First-principles data

Formula  Space group  Case  Functional  Remark  Result  experiment
Nb2Mo2AgCu3  P4mm  -0.8% biaxial strain in the (001) plane  AM05  -  N(E) within ~0.2 eV of E_F 0.817 states/eV per atom  -
Zr2ZnN  Cmcm, No. 63  -  N12  -  volume per atom 15.3 Å³/atom  -
B2SbAs  Cm, No. 8  +1% axial strain in the [100] direction  evGW0@r²SCAN  -  computed band gap E_g 1.25 eV  -
C4H5N3O5  P-1, No. 2  2 GPa  HSE06+D3(BJ)  doubtful  electron effective mass m* 4.20 m_0  -
CsBe4As3  P4/mmm, No. 123  -  r2SCAN  -  enthalpy of formation -0.35 eV atom⁻¹  -
CaRh3Sn2  P6/mmm, No. 191  -  HSE06  without LO-TO splitting  highest-frequency Γ mode without LO–TO splitting 260 1/cm  -
Ag4TeF2  I4/mmm  -  r²SCAN+D3(BJ)  -  electron effective mass m* 0.42 m_0  -
As2STe2  P2/m, No. 10  -  rev-vdW-DF2  without LO-TO splitting  highest-frequency Γ mode without LO–TO splitting 244 1/cm  -
YCoIr4  Cmmm, No. 65  10 GPa  LDA  -  N(E) within ~0.2 eV of E_F 1.265 states/eV per atom  -
Mn3FeZn12  Im-3m, No. 229  -  MACE-MPA-0 (machine-learned potential)  -  bulk modulus B 95 GPa  -
NdAlSi2  P-3m1, No. 164  under biaxial strain of +1.6% in the (0001) plane  LDA  -  N(E) within ~0.2 eV of E_F 3.302 states/eV per atom; electron spin polarization in an energy window around E_F 90.07 %; highest spin magnetic moment among all atomic sites 3.226 μ_B  -
Sc5Hf3C8  R-3m  -  r²SCAN+rVV10  -  N(E) within ~0.4 eV of E_F 0.514 states/eV per atom  -
SrMn2F6  P-31m, No. 162  -  DD-r²SCANH  -  magnetic moment 1.11 μB per atom  -
TaNbInB  P-3m1, No. 164  -  PBEsol  -  lowest Γ-point phonon frequency excluding acoustic modes (imaginary reported as negative) 63.08 1/cm  -
MnFe2Pt2Pd5  P4mm, No. 99  -  PBEsol  -  lattice parameter along the a axis 2.736 Å; c lattice constant 18.75 Å; mass density 12.88 g cm⁻³; average distance from each atom to its closest neighbor 2.642 Å; min. Fe–1NN distance 2.600 Å; longest Fe bond length in the first coordination shell 2.736 Å  -
RbKSe5  Cm, No. 8  -  vdW-DF-C09  -  volume per atom 29.1 Å³/atom  -
CaCrCoC2  I-4m2, No. 119  ferromagnetic alignment  rVV10  doubtful  magnetic moment 0.10 μB per atom  -
Cd3Hg2S3Te2  I-4m2, No. 119  +2.4% axial strain in the [001] direction  PBEsol  -  volume per atom 28.7 Å³/atom  -
anti-K2NiF4-type K4OBr2  -  +3% axial strain in the [110] direction  PBEsol  doubtful  hole conductivity effective mass (directional harmonic mean) 1.467 m_0  -
MnS6F2  C2/m  -3.6% biaxial strain in the (010) plane  PBEsol+DMFT  -  largest local d moment surviving at long times in the paramagnet 4.872 μ_B; maximum equal-time d-shell moment 4.885 μ_B  -
La4NiO8  Cmmm, No. 65  -  PBEsol  doubtful  hole conductivity effective mass (directional harmonic mean) 2.714 m_0  -
Sr2IrCoSi2  P-4m2  -  PBEsol+DMFT  -  computed band gap E_g 0.00 eV  -
cubic perovskite lithium tantalate  -  -  HSE06  -  volume per atom 12.1 Å³/atom  LiTaO3 (R3c): volume = 10.57 Å³/atom (293 K, diffraction)
SrZrSb  I4/mmm  +3.6% biaxial strain in the (001) plane  LDA  -  volume per atom 28.8 Å³/atom  -
Co3Pt2  P-3m1, No. 164  under biaxial strain of -1.5% in the (0001) plane  PBEsol  -  computed band gap E_g 0.00 eV  -
Cu2CoGaSe4  Fmm2, No. 42  ferromagnetic alignment  AM05  -  computed band gap E_g 0.00 eV  -
FeAuAs4  P2/m, No. 10  -  BEEF-vdW  -  N(E) within ~0.2 eV of E_F 0.495 states/eV per atom  -
Zr3VTa6Si8  P1, No. 1  -  HSE06  -  computed band gap E_g 0.00 eV  -
NbSn2S6  C2/m, No. 12  +1.5% axial strain in the [001] direction  r²SCAN+D3(BJ)  -  N(E) within ~0.2 eV of E_F 0.199 states/eV per atom; energy difference ΔE with respect to the unstrained lattice 0.416 meV per atom; σ (uniaxial, tension positive) 0.489 GPa  -
nickel ditelluride  P6_3/mmc, No. 194  -  r²SCAN+rVV10  -  enthalpy of formation -0.12 eV atom⁻¹  NiTe2 (P-3m1): formation enthalpy = -21 kcal/mol (298 K)
Hf5Zn2Al  I4/mmm, No. 139  at the lattice parameters of Ti5Zn2Al  PET-MAD-S 1.6 (machine-learned potential)  -  elastic modulus C44 118.5 GPa; Poisson's ratio ν_H in the Hill approximation 0.326; longitudinal sound velocity v_l (polycrystalline) 4.685 km/s; polycrystalline transverse sound velocity 2.379 km/s; θ_D from elastic constants 315.4 K  -
Sr2YO3  P-3m1, No. 164  P3m1 ordered phase, 17% dissimilar pairs  SevenNet-l3i5 (machine-learned potential)  -  relative energy vs. the P-3m1 ordering with 33% heteroatomic pairs -18.60 meV per atom  -